Calculated properties

[r2SCAN] KAlF₄ (P4/mbm): average volume per atom = 13.0 Å³/atom; vs experiment: volume 13.05 Å³/atom (diffraction)